Calculated properties

Cu₂FeBr₆ (space group C2/c, #15) by r2SCAN+U+rVV10 → V/N 27.7 Å³ per atom
Ba₃Fe₁₀SnO₂₀ (space group C2/m, #12) by r2SCAN+U → V/N 14.2 Å³ per atom
Cu₃HfSe₄ (space group P4̄3m, #215) by DFT (r2SCAN) → V/N 23.0 Å³ per atom
Y₃GaS (space group Cmcm, #63) by r2SCAN+rVV10 → V/N 24.8 Å³ per atom
CsTlZnF₆ (space group Imma, #74) by DFT (r2SCAN) → V/N 17.9 Å³ per atom
TiV₂Ga₃ (space group Cmmm, #65) by DFT (r2SCAN) → V/N 14.7 Å³ per atom
Bi₂CuO₄ (space group I4cm, #108) by r2SCAN+U → V/N 15.5 Å³ per atom; vs experimental value: Bi2CuO4 (P4/ncc): volume 14.96 Å³/atom (75 K, diffraction)
CsMnP₂S₇ (space group C2, #5) by r2SCAN+rVV10 → V/N 24.9 Å³ per atom
CuAgAl (space group P2₁/m, #11) by DFT (r2SCAN) → V/N 14.5 Å³ per atom
Nd₂Cu₂Cd (space group P4/mbm, #127) by DFT (r2SCAN) → V/N 22.7 Å³ per atom
Ti10Ga6C (space group P-31m) by DFT (r2SCAN) → V/N 15.6 Å³ per atom
Rb2Fe(SO4)2·6H2O (space group P21/c) by r2SCAN+U → V/N 11.1 Å³ per atom
MgMn₂Au₄Al (space group P4/mmm, #123) by DFT (r2SCAN) → V/N 16.5 Å³ per atom
Ag₃Sc₃TiTe₈ (space group R3̄m, #166) by r2SCAN+rVV10 → V/N 27.5 Å³ per atom
C₁₁H₁₂CoN₂O₄ (space group P1̄, #2) by r2SCAN+rVV10 → V/N 8.9 Å³ per atom
Rb₂LaNb₂O₇ (space group Cmcm, #63) by DFT (r2SCAN) → V/N 15.2 Å³ per atom
FeCo3 (space group Pnma) by DFT (r2SCAN) → V/N 11.1 Å³ per atom
Sc8PdZn2 (space group C2/m) by DFT (r2SCAN) → V/N 21.2 Å³ per atom
Li₃Ir₂H₉ (space group P6₃/mmc, #194) by DFT (r2SCAN) → V/N 8.6 Å³ per atom
TlPaSe₃ (space group R3̄, #148) by r2SCAN+rVV10 → V/N 32.5 Å³ per atom
HfNbAu (space group P4/nmm) by DFT (r2SCAN) → V/N 18.9 Å³ per atom
cuprosklodowskite (CuU₂Si₂O₁₀(OH)₂·6H₂O) by DFT (r2SCAN) → V/N 10.4 Å³ per atom
SrGdCrO₄ (space group I4mm, #107) by r2SCAN+U → V/N 12.7 Å³ per atom
RaLaCl₄ (space group C2/c, #15) by r2SCAN+rVV10 → V/N 30.7 Å³ per atom
Fe₅Al₂Si (space group I4/mmm, #139) by DFT (r2SCAN) → V/N 11.9 Å³ per atom
RbKAs2O6 (space group C2/c) by DFT (r2SCAN) → V/N 16.9 Å³ per atom
MgHfZr₂N (space group P4/mmm, #123) by DFT (r2SCAN) → V/N 18.2 Å³ per atom
Pu₃B₂N₄ (space group Immm, #71) by DFT (r2SCAN) → V/N 12.5 Å³ per atom
C₁₇H₂₀Br₂O (space group P2₁, #4) by r2SCAN+rVV10 → V/N 9.7 Å³ per atom
MgB3O3(OH)5·5H2O (space group P-1) by r2SCAN+rVV10 → V/N 7.5 Å³ per atom
Sc₆Sb₂P (space group P6̄2m, #189) by DFT (r2SCAN) → V/N 21.5 Å³ per atom
Na₄MgU₃N₈ (space group R3̄m, #166) by DFT (r2SCAN) → V/N 14.1 Å³ per atom